First-principles data

At the LAK level, orthorhombic HZnOF (Pnma, #62) (strained +3% in shear between [100] and [010]) shows a calculated smallest direct gap of 3.334 eV. At the LDA+U level, trigonal BaIrSiO₆ (P312, #149) shows a magnetization M of 0.12 μB/atom. According to DFT-LDA, SiC (P-6m2) (at 4 GPa) has a V/N of 12.0 A^3/atom. In the lab, SiC (27-layer polytype, R3m) at ambient pressure shows a volume of 10.34 Å³/atom (diffraction). At the r2SCAN+D3(BJ)-ATM level, tetragonal SrCaZr₂N₄ (P4mm, #99) shows a V/N of 16.4 A^3/atom. At the r2SCAN meta-GGA level, cubic CaGaH₅ (F4̄3m, #216) (remark: without LO-TO splitting) shows a top zone-centre optical mode of 1939 cm-1. At the HSE06+D3(BJ) level, orthorhombic Zr₆Se₃S (Amm2, #38) shows a calculated Eg of 0.00 eV. At the r2SCAN+D4 level, trigonal Ca₂SeH₂ (P3̄m1, #164) shows a directionally averaged hole effective mass (harmonic mean) of 0.486 m_e. According to r2SCAN meta-GGA, BiInSe2 (R-3m) has a compression modulus of 37 GPa.